Within MEAM (force field), Cu$_6$Ni (space group C2/m, no. 12) is found to have a lowest optical-branch frequency at the BZ center (negative for an imaginary mode) of 106.9 cm⁻¹.
Pd$_2$Se$_3$ (space group Pbcn, no. 60) was studied in PET-OMAD-S (machine-learned potential), where its formation energy equals -0.3 eV per atom.
Mo at the Au position in A15 AuTi$_3$ (12.5% Mo substitution) was studied in optB88-vdW, where its DOS near E$_F$ (about ±0.4 eV) equals 1.238 states/eV per atom.
The (100) surface of AlIn$_4$P$_3$Sb$_2$ (space group I$\bar{4}$m2, no. 119) (8.6 Å thick film) was studied in r²SCAN+D3(BJ)-ATM, where its E$_{vac}$ − E$_{VBM}$ equals 4.9 eV.
Within r²SCAN0, AgRbSiF$_6$ (space group P312, no. 149) is found to have a calculated maximum gap around the Fermi energy of 6.394 eV and a calculated electronic gap between occupied and empty levels of 6.394 eV.
A neutral native H interstitial in TaTe$_2$H (space group R3m, no. 160) (28-site supercell) was studied in LDA, where its calculated maximum gap around the Fermi energy equals 1.057 eV and its calculated electronic gap between occupied and empty levels equals 0.000 eV.
Within HSE06, Se substituting for N (site 3 of 3) in alpha-P3N5 (space group C2/c) (1 in 30) is found to have an average distance from the dopant site to its 3 nearest neighbors of 2.382 Å and a relative variation of the volume per atom of 0.467 %.
Within PET-MAD-S 1.6 (machine-learned potential), MgFr$_2$F$_4$ (space group I4/mmm, no. 139) is found to have an elastic stiffness coefficient c$_{44}$ of 8.25 GPa, a Poisson's ratio (Hill) of 0.220, a longitudinal sound speed in the polycrystalline material of 2.012 km/s, a polycrystalline shear wave velocity of 1.206 km/s and a Debye temperature from elastic wave velocities of 144.8 K.
Within HSE06, Bi at the Sb position in CdSbP (space group C2, no. 5) (1 in every 8 substituted) is found to have an energy of substitution of 0.3 eV.
O at the F position in TiMnF$_6$ (space group Fm$\bar{3}$m, no. 225) (1 in every 24 substituted) was studied in DD-RSH-CAM, where its calculated maximum gap around the Fermi energy equals 7.081 eV, its calculated electronic gap between occupied and empty levels equals 7.081 eV, its total spin moment m$_s$ of the cell equals 19 μ_B and its maximum local spin moment equals 4.554 μ_B.
The (001) surface of NiSbTe (space group P2$_1$3, no. 198) (12.5 Å thick film) was studied in r²SCAN, where its surface energy γ equals 0.5 J/m^2.
Within r²SCAN+rVV10, Fe at the Co position in CuCo$_2$Si$_2$ (space group P4/mbm, no. 127) (1 in every 12 substituted) is found to have a DOS near E$_F$ (about ±0.4 eV) of 0.334 states/eV per atom.
Within r²SCAN, AuBa$_2$Se (space group Cmcm, no. 63) is found to have a calculated electronic band gap of 0.0 eV.
Sn3Pb3O8 (space group Pm) was studied in SevenNet-0 (machine-learned potential) (remark: doubtful: it relaxed to a cell whose proportions differ from the given one's by over 8%), where its incompressibility equals 45 GPa.
Within PBEsol, a neutral missing Al atom in Al$_2$RuHf$_6$ (space group P$\bar{6}$2m, no. 189) (27-atom simulation cell, with respect to the elemental phases) is found to have a defect formation energy of 3.0 eV.
InBiNa$_2$Se$_4$ (space group P2/m, no. 10) was studied in PBEsol, where its incompressibility equals 39 GPa.
Within rMS-RPBEl, a neutral missing Al atom in Al$_3$CuNiPdZr$_3$ (space group P$\bar{6}$, no. 174) (27-atom simulation cell, with respect to the elemental phases) (remark: doubtful: it includes the strain energy of another functional's geometry) is found to have a defect formation energy of 3.1 eV.
The (101) surface of GaMg$_4$Ba$_5$ (space group P4/mmm, no. 123) (8.1 Å thick film) was studied in SG4, where its work function Φ equals 2.6 eV.
Within r²SCAN, the (100) surface of NiCo$_3$ (space group I4/mmm, no. 139) (7.0 Å thick film) is found to have a magnetic moment per atom of 1.6 μB per atom.
F at the O position in infinite-layer CuCaO$_2$ (1 in every 16 substituted) was studied in LDA, where its DOS near E$_F$ (about ±0.4 eV) equals 0.163 states/eV per atom.
Within LDA, BeCdGe2As4 (space group I-4) (remark: doubtful: the gap is so narrow that the bands may be inverted) is found to have an effective mass of electrons of 0.02 m_0.
A neutral missing O atom (next to 3 Ga and 1 Sc) in Ga$_2$Sc$_2$GeO$_8$ (space group C2/m, no. 12) (26-site supercell) was studied in r²SCAN, where its calculated maximum gap around the Fermi energy equals 2.537 eV and its calculated electronic gap between occupied and empty levels equals 2.537 eV.
Within r²SCAN+rVV10, a neutral Bi antisite on the Fe site in BiFeO$_4$ (space group I4$_1$md, no. 109) (36-atom simulation cell, with respect to the elemental phases) (remark: doubtful: it includes the strain energy of another functional's geometry) is found to have a defect formation energy of 1.1 eV.
Sn at the Ga position (5-fold site) in Al$_4$Ga$_3$ZnLa$_2$ (space group P$\bar{4}$m2, no. 115) (1 in every 12 substituted) was studied in r²SCAN (remark: doubtful), where its energy of substitution equals 0.8 eV.
Nb6CP2 (space group C2/m) was studied in HSEsol, where its DOS near E$_F$ (about ±0.4 eV) equals 0.353 states/eV per atom.
A neutral Ta vacancy in TaNb7 (space group I4/mmm) (32-atom cell, Ta-rich) was studied in HSE06 (remark: doubtful: it includes the strain energy of another functional's geometry), where its defect formation energy equals 3.1 eV.
KHSe$_3$ (space group P$\bar{1}$, no. 2) was studied in HSE06 (remark: doubtful: it includes the strain energy of another functional's geometry), where its formation energy equals -0.4 eV per atom.
Within SCAN, MgS (space group F-43m) is found to have a calculated electronic band gap of 4.1 eV.
Within MS1, a slab model of the (10$\bar{1}$0) surface of Pt$_2$Nb$_3$Ti$_4$ (slab thickness of about 8 Å, surface indexed in the ordered cell) is found to have a DOS near E$_F$ (about ±0.2 eV) of 0.860 states/eV per atom.
Ba3Sr3ZrO8 (space group C2/m) was studied in evGW0@PBEsol, where its calculated electronic band gap equals 4.6 eV.
Within SevenNet-l3i5 (machine-learned potential), SrNi2Ga2 (space group P4/nmm) is found to have a lowest optical-branch frequency at the BZ center (negative for an imaginary mode) of 44.90 cm⁻¹.
Within vdW-DF, Mg$_2$Si (space group Fm$\bar{3}$m, no. 225) is found to have a modulus of rigidity (Hill average) of 45.50 GPa, a Young's modulus (Voigt–Reuss–Hill average) of 106.0 GPa, an elastic stiffness coefficient c$_{11}$ of 114.6 GPa, an elastic stiffness coefficient c$_{12}$ of 21.68 GPa, an elastic stiffness coefficient c$_{44}$ of 44.88 GPa and a Poisson's ratio (Hill) of 0.165. As measured, Mg2Si (Fm-3m) has a shear modulus of 47.6 GPa (single crystal, isotropic average of measured single-crystal elastic constants), a Young's modulus of 120 GPa (antifluorite), a C11 of 121 GPa, a C12 of 22 GPa, a C44 of 46.4 GPa (sound velocities) and a Poisson's ratio of 0.18.